Simulation summary

With r2SCAN, we obtain for Hf2RuAu2 in I4/mmm, no. 139 a bulk modulus of 181 GPa.
Calculations on C3S2Cl4 in P-1, no. 2 with r2SCAN+D4 yield a calculated minimum direct band gap of 2.03 eV.
Calculations on NiTeSe in P3m1 with r2SCAN yield a volume per atom of 20.8 A^3/atom.
Calculations on Ba2AcBiO6 in I4/m, no. 87 with HSE06 yield a calculated minimum direct band gap of 4.08 eV and a ρ_calc of 7.65 g/cm³.
With HSE06, we obtain for Rb2KCoF6 in Immm, no. 71 a Heyd–Scuseria–Ernzerhof (HSE06) energy gap E_g of 4.19 eV.
Calculations on LaI3 in P63/m, no. 176 with DD-r2SCANH with spin-orbit coupling yield a calculated band gap E_g of 3.53 eV. As measured, LaI3 (Cmcm) has a band gap of 3.3 eV.
Calculations on TiV12 in I4/m, no. 87 with PBE yield a ρ_calc of 6.13 g/cm³, a formation energy with respect to competing phases of 21 meV atom⁻¹, a cohesive energy of 5.35 eV/atom and a DOS(E_F) of 1.85 per eV per atom.
With PBE, we obtain for GeF2 in Fm-3m, no. 225 a calculated minimum direct band gap of 4.13 eV.
Calculations on KMnCrTe2 in P42/mmc, no. 131 (transition: Néel) with r2SCAN linear response yield a Weiss constant θ from linear-response J_ij of -1885 K, a magnon bandwidth from linear-response theory of 136 meV and a magnon velocity v_m calculated by the linear-response method of 44.0 km s⁻¹.
With r2SCAN, we obtain for CaAu2Ga in Cmcm, no. 63 a volume per atom of 20.0 A^3/atom.
Calculations on Ni6CuB3 in P63mc, no. 186 with PBE yield a ρ_calc of 7.96 g/cm³, a formation energy with respect to competing phases of 54 meV atom⁻¹, a cohesive energy of 5.29 eV/atom and a DOS(E_F) of 0.51 per eV per atom.
With r2SCANh, we obtain for MgZn2AsP in P3m1 a volume per atom of 18.1 A^3/atom.
With PBEsol+U+V (U and V by linear response), we obtain for Na3TaO4 in P2/c, no. 13 (element: Ta) a maximum atomic moment m_max within PBEsol+U+V of 0.00 μ_B.
With r2SCAN, we obtain for SrGeF6 in Pna21, no. 33 a ρ_calc of 4.07 g/cm³ and a cohesive energy of 4.67 eV/atom.
Calculations on beta-Nb2C in P-31m with PBE yield a bulk modulus of 240 GPa.
With PBE0, we obtain for SrZrF6 in Cmme, no. 67 a calculated band gap E_g of 9.60 eV.
Calculations on Ta3O7F in Cmm2, no. 35 with PBEsol yield a total magnetic moment per atom of 0.00 μB per atom.
Calculations on CoV2O6 in C2/m, no. 12 with PBE yield a formation energy per atom of -1.98 eV/atom.
With PBE, we obtain for MnIrGa in P3m1 a ρ_calc of 12.70 g/cm³, a formation energy with respect to competing phases of 73 meV atom⁻¹, a cohesive energy of 4.89 eV/atom and a DOS(E_F) of 0.84 per eV per atom.
Calculations on Au7P10I in P-31m with an optimally tuned hybrid (PBE-based, with a spin-orbit correction) yield a calculated E_g,dir − E_g,fund (OT hybrid functional) of 0.13 eV.
Calculations on NaOH·4H2O in Amm2, no. 38 with r2SCAN+rVV10 yield a calculated minimum direct band gap of 4.54 eV.
With r2SCAN+rVV10, we obtain for CsAg2PS4 in I222, no. 23 a volume per atom of 25.1 A^3/atom.
Calculations on In2Te4O11 in C2/c, no. 15 (nonmagnetic calculation) with r2SCAN yield a ρ_calc of 6.29 g/cm³ and a cohesive energy of 3.94 eV/atom.
With r2SCAN+U, we obtain for Cs2FeTiO4 in C2, no. 5 a volume per atom of 22.6 A^3/atom.